Calculated properties

Within r2SCAN, the (10-11) facet of RbTbTe2 [#166] is found to have a γ_surf of 0.40 J/m^2. Within r2SCAN, HoCuAs2 [P4/nmm] is found to have a formation energy of -0.94 eV per atom. Within r²SCAN+rVV10, CuGa2Te4 [#121] is found to have a total magnetic moment per atom of 0.00 Bohr magnetons per atom. Ca2Pd4In3 [Cmce] was studied in r2SCAN, where its total magnetic moment per atom equals 0.00 Bohr magnetons per atom. Within r²SCAN, with independent particles, Hf3TaAl2C2 [#156] is found to have an imaginary refractive index k of the film at 365 nm of 2.38 and a thin-film refractive index (n) at λ = 365 nm of 2.83. Sb2TeSe2 [#160] was studied in r²SCAN's bands fitted to HSE06's (with spin-orbit coupling), where its HSE06+SOC band gap of the bands used equals 0.32 eV. Within ensemble Monte Carlo (on r²SCAN's valleys corrected by HSE06), K4CdAs2 [#166] is found to have an electron v_avg from x = 0 to 50 nm under an applied field of 100 kV/cm of 1.63 10⁷ cm/s and an electron v_d (100 kV/cm) of 0.62 10⁷ cm/s. Na2AlSn(PO4)3 [#9] was studied in PBE0, where its total magnetic moment per atom equals 0.00 Bohr magnetons per atom. ZrO2 [#215] was studied in r2SCAN, where its total magnetic moment per atom equals 0.00 Bohr magnetons per atom. Within r2SCAN, ScHfPt6 [#194] is found to have a width of the photon-energy interval showing hyperbolic behaviour of 0.00 eV, a C* of 1, a L* colour parameter of 78.9, a colour coordinate a* of 0.00, a CIELAB b* of -1 and a lowest plasma energy E_p over electric-field directions of 3.55 eV. Within r2SCAN, BaSrZnWO6 [#82] is found to have a formation energy of -2.70 eV per atom. CdGa4Sb4Se [#8] was studied in r2SCAN, where its volume per atom equals 28.9 A^3/atom. Within r2SCAN, MgZnTeS [#156] is found to have a r2SCAN-BTE phonon thermal conductivity at room temperature, maximised over all directions of 17.64 W m-1 K-1. Within phonons alone in r²SCAN, at 300 K, SrMg2Ag4 [#139] is found to have a conduction-electron mean free path at room temperature calculated with r2SCAN plus any correction for spin-orbit interaction of 14.4 nm and a resistivity due to phonon scattering at room temperature, calculated with the r2SCAN functional and any correction for spin-orbit interaction of 11.05 micro-ohm cm. Within r²SCAN+U, Cr2TeO6 [P42/mnm] is found to have a MFP above which phonons contribute half of κ_L at room temperature from the Boltzmann transport equation with r²SCAN+U of 125.9 nm, a relative weight of four-phonon processes in the scattering of heat-conducting phonons at room temperature (r2SCAN+U Boltzmann transport) of 2.6 % and a r2SCAN+U isotope effect P = κ_pure/κ_nat − 1 on the lattice thermal conductivity at room temperature of 3.89 %. Within HSE06+D3, HfTeSe4 [P2/m] is found to have a total magnetic moment per atom of 0.00 Bohr magnetons per atom. La3BiO2 [#139] was studied in r²SCAN, from the optical spectrum, where its free-carrier plasma frequency ω_p equals 3.51 eV. K2Mg2Si2O7 [#162] was studied in r2SCAN, where its lattice thermal conductivity along the a axis at room temperature from the Boltzmann transport equation with r2SCAN equals 6.01 W m-1 K-1, its lattice thermal cond. κ_latt ∥ b (T = 300 K, r2SCAN, Boltzmann eq.) equals 6.01 W m-1 K-1, its κ_L,c(300 K) from DFT (r2SCAN) + phonon BTE equals 8.91 W m-1 K-1, its phonon mean free path at which the normalized cumulative κ_L reaches 0.5 (BTE with r2SCAN, T = 300 K) equals 20.8 nm, its Tr(κ_L)/3 of the isotopically pure material at room temperature (BTE, r2SCAN functional) equals 7.07 W m-1 K-1 and its r2SCAN BTE 4ph share of heat-carrying phonon scattering at room temperature equals 8.1 %. Within r²SCAN+rVV10, Ca3Ge2As4 [#14] is found to have a min. optical phonon freq. (Γ point) of 44 cm-1, a highest Γ-point phonon frequency including LO–TO splitting of 294 cm-1 and a largest principal static dielectric constant of 17.4. chalcopyrite CdGeP2 was studied in QSGW, where its smallest direct gap from quasiparticle self-consistent GW equals 1.84 eV. As measured, CdGeP2 (I-42d) has a band gap of 1.8 eV (0 K). Within DD-RSH-CAM, CaMg2N2 [P-3m1] is found to have a calculated bandgap of 3.68 eV. Measurements on CaMg2N2 (P-3m1) find a band gap of 3.2 eV (trigonal P-3m1, powder, 300 K, diffuse reflectance). Within r2SCAN, Ce2ZnBi4 [P-4m2] (remark: the magnetic order is undecided) is found to have a total magnetic moment per atom of 0.00 Bohr magnetons per atom. The (02-21) surface of Pt3GaB [R32] was studied in r2SCAN, where its work function φ equals 5.18 eV. Within optB86b-vdW, monoclinic N2O4 is found to have a formation energy of -0.32 eV per atom. Within PBEsol, ScNi2In [#225] is found to have a modulus of rigidity of 60 GPa and a Young's modulus of elasticity of 156 GPa. Within r2SCAN, the (118) facet of YPd7As2 [#139] is found to have a work function φ of 4.65 eV. Within r2SCAN, Sr2Cu5Al5 [#38] is found to have a calculated bandgap of 0.00 eV. Ba2Te [#166] was studied in r2SCAN, where its volume per atom equals 55.3 A^3/atom. BaAgO2 [#123] was studied in r2SCAN, where its ρ_calc equals 6.87 g cm⁻³, its ΔE vs. competing phases equals -17 meV per atom, its cohesive energy E_c equals 4.27 eV per atom and its total DOS at the Fermi energy equals 0.15 per eV per atom. Within r2SCAN, La2Pt3Si5 [Ibam] is found to have a formation energy of -1.06 eV per atom. The (170) facet of Zr2CuSi4 [#63] was studied in r2SCAN, where its γ_surf equals 1.69 J/m^2. Within r²SCAN+U, ScCrAsO6 [#9] is found to have a calculated bandgap of 0.65 eV.